Calculated properties

PBEsol run on Au2Pb [Fd-3m], +1.6% biaxial strain in the (001) plane (remark: doubtful: the k-mesh, or the interpolation on it, may be too coarse) finished: average volume per atom = 21.2 Å³/atom; vs measured: unstrained Au2Pb (Fd-3m): volume = 20.75 Å³/atom (diffraction)
PBEsol run on rhombohedral In [R-3m, No. 166] finished: average volume per atom = 26.0 Å³/atom; vs measured: In (I4/mmm): volume = 26.02 Å³/atom (diffraction)